compound & space group & case & functional & remark & result & measured \\
\hline
SnSi7C3Ge5 & R3m & - & r²SCAN & - & lattice parameter a 3.678 Å; cell parameter along the c axis 72.74 Å; ρ_calc 4.178 g/cc; average nearest-neighbor distance ⟨d_NN⟩ 2.138 Å; distance from silicon to the closest atom in its first coordination shell 1.889 Å; longest Si bond length in the first coordination shell 2.376 Å & - \\
ZrSeTe & P2_1/m & 8 GPa & r2SCAN+D3(BJ) & - & lattice parameter a 6.035 Å; b lattice parameter 3.708 Å; cell parameter along the c axis 6.447 Å; ρ_calc 6.854 g/cc; average nearest-neighbor distance ⟨d_NN⟩ 2.700 Å; distance from tellurium to the closest atom in its first coordination shell 2.826 Å & - \\
Nb4Mo3Ru & Pmmm & +2% equibiaxial strain in (001) & r²SCAN & - & lattice parameter a 3.262 Å; b lattice parameter 4.625 Å; cell parameter along the c axis 8.898 Å; ρ_calc 9.408 g/cc; average nearest-neighbor distance ⟨d_NN⟩ 2.750 Å; distance from niobium to the closest atom in its first coordination shell 2.735 Å & - \\
Ga4Al3As7 & R3 & 2 GPa & HSE & - & lattice parameter a 10.53 Å; cell parameter along the c axis 9.749 Å; ρ_calc 4.706 g/cc; average nearest-neighbor distance ⟨d_NN⟩ 2.436 Å; distance from aluminum to the closest atom in its first coordination shell 2.435 Å; longest Al bond length in the first coordination shell 2.436 Å & - \\
Ag2SnGeTe4 & Fmm2 & - & GGA-PBEsol & - & lattice parameter a 8.637 Å; b lattice parameter 10.18 Å; cell parameter along the c axis 11.41 Å; ρ_calc 6.076 g/cc; average nearest-neighbor distance ⟨d_NN⟩ 2.697 Å & - \\
HfZr4N5 & I4/mmm & +2.4% biaxial strain in the (001) plane & r²SCAN & - & lattice parameter a 3.307 Å; cell parameter along the c axis 22.66 Å; ρ_calc 8.220 g/cc; average nearest-neighbor distance ⟨d_NN⟩ 2.254 Å; distance from nitrogen to the closest atom in its first coordination shell 2.223 Å; longest N bond length in the first coordination shell 2.339 Å & - \\
Ti5MoCo4 & P4/mmm & - & r²SCAN & - & lattice parameter a 3.031 Å; cell parameter along the c axis 14.66 Å; ρ_calc 7.039 g/cc; average nearest-neighbor distance ⟨d_NN⟩ 2.578 Å & - \\
LaFCl2 & P6_3/mmc & +1.6% equibiaxial strain in (0001) & HSE06+D3 & - & lattice parameter a 4.224 Å; cell parameter along the c axis 12.96 Å; ρ_calc 3.793 g/cc; average nearest-neighbor distance ⟨d_NN⟩ 2.719 Å; distance from chlorine to the closest atom in its first coordination shell 2.998 Å; longest Cl bond length in the first coordination shell 2.998 Å & - \\
C49 hafnium digermanide & - & -1% [001] uniaxial strain & r²SCAN & - & lattice parameter a 3.793 Å; b lattice parameter 15.07 Å; cell parameter along the c axis 3.706 Å; ρ_calc 10.15 g/cc; average nearest-neighbor distance ⟨d_NN⟩ 2.656 Å; distance from hafnium to the closest atom in its first coordination shell 2.747 Å & HfGe2 (Cmcm): a = 3.793 Å (polycrystal, powder X-ray diffraction, on the paper's own axes) \\
C2H6Zn & P2_1/c & - & HSE06+D3 & doubtful: two programs disagree under rVV10 & lattice parameter a 3.979 Å; cell parameter along the c axis 7.581 Å & a = 7.457 Å (single crystal, 150 K, single-crystal X-ray diffraction, on the paper's own axes) \\
Y6IrO12 & R-3 & - & r²SCAN & - & lattice parameter a 9.763 Å; cell parameter along the c axis 9.331 Å; ρ_calc 5.935 g/cc; average nearest-neighbor distance ⟨d_NN⟩ 2.102 Å; distance from oxygen to the closest atom in its first coordination shell 1.956 Å; longest O bond length in the first coordination shell 2.287 Å & - \\
C2H6Br5SeTa & Cmc2_1 & 1 GPa & r2SCAN+D3(BJ) & - & lattice parameter a 8.285 Å; b lattice parameter 11.95 Å; cell parameter along the c axis 11.15 Å; ρ_calc 4.150 g/cc; average nearest-neighbor distance ⟨d_NN⟩ 1.695 Å; distance from carbon to the closest atom in its first coordination shell 1.084 Å & - \\
Cu4NiAl5 & P4/mmm & - & GGA-PBEsol & - & lattice parameter a 2.947 Å; cell parameter along the c axis 14.53 Å; ρ_calc 5.894 g/cc; average nearest-neighbor distance ⟨d_NN⟩ 2.528 Å & - \\
Co3PtNi2 & P3m1 & - & GGA-PBEsol & - & lattice parameter a 2.553 Å; cell parameter along the c axis 12.18 Å; ρ_calc 11.82 g/cc; average nearest-neighbor distance ⟨d_NN⟩ 2.444 Å & - \\
Ni3InSnS2 & R-3m & -1.5% equibiaxial strain in (0001) & r²SCAN & - & lattice parameter a 5.316 Å; cell parameter along the c axis 13.47 Å; ρ_calc 7.158 g/cc; average nearest-neighbor distance ⟨d_NN⟩ 2.318 Å; distance from indium to the closest atom in its first coordination shell 2.719 Å; longest In bond length in the first coordination shell 2.719 Å & - \\
Ba3Sr3Ir3Al2Ga & Cm & +1.6% [010] uniaxial strain & r²SCAN & - & lattice parameter a 7.430 Å; b lattice parameter 13.19 Å; cell parameter along the c axis 8.999 Å; ρ_calc 5.391 g/cc; average nearest-neighbor distance ⟨d_NN⟩ 2.881 Å; distance from aluminum to the closest atom in its first coordination shell 2.484 Å & - \\